Compound, Symmetry, Case, experiment, Method, Remark, Result
W2MoS3Se3, Cm, -, -, PET-OMAD-S+D3(BJ) (machine-learned potential), -, bulk modulus 77 GPa
NaCa4B3N6, Im-3m, -, -, r2SCAN meta-GGA, -, density 2.635 g/cm³; mean distance to the nearest neighbour 1.761 Å; lattice constant a 7.229 Å; mean distance from the Ca site to its 6 nearest neighbours 2.600 Å
CsCP, R3m, -, -, PBEsol+D3(BJ), doubtful, hole mass (harmonic mean over directions) 2.056 m_e
SnGeSi2O8, C2/m, -, -, DFT-LDA, -, formation energy -2.5 eV per atom
LiAg3TiS4, P-43m, -, -, PBEsol+U, -, volume 22 Å³ per atom
InGaS3, Cmc2_1, -, InGaS3 (P61): band gap = 2.73 eV (imaging spectroscopic ellipsometry), PBE0, -, computed band gap 3.5 eV
PdNi2AgSn2, Cmmm, +0.8% isotropic strain within the (100) plane, -, DFT (PBEsol), -, volume 18 Å³ per atom
SnTiSiGeO7, P1, -, -, optB88-vdW, doubtful, electron effective mass 3.47 electron masses
NaAuO2, C2/m, -, -, PET-OMAD-S (machine-learned potential), -, mean lattice thermal conductivity at 300 K 13.60 W/(m K); mean lattice thermal conductivity at 300 K with a single isotope of each element 13.61 W/(m K)
RbSiH2, C2, +1% isotropic strain within the (100) plane, -, DFT (PBEsol), -, volume 23 Å³ per atom
MgLaPt2P2, P-3m1, -, -, HSE06 hybrid DFT, -, lowest optical phonon at the zone centre (negative if imaginary) 56.55 cm⁻¹
Ba2MgF6, P-3m1, -, -, r2SCAN meta-GGA, -, static dielectric constant 12
PbGe2Si2, R3m, -, -, r2SCAN-L, doubtful: it includes the strain energy of another functional's geometry, formation energy 0.2 eV per atom
MgRhZn, Amm2, -, -, DFT (PBEsol), without LO-TO splitting, highest zone-center phonon 332 cm⁻¹
TbGeBi, Cmcm, -, -, SevenNet-l3i5 (machine-learned potential), without LO-TO splitting, highest zone-center phonon 142 cm⁻¹
ScMn5, F-43m, -, -, HSE06 hybrid DFT, not the ground state, density of states within about 0.2 eV of the Fermi level 0.799 states/eV per atom; spin polarisation near the Fermi level -38.31 %; largest spin moment on one atom 4.499 μB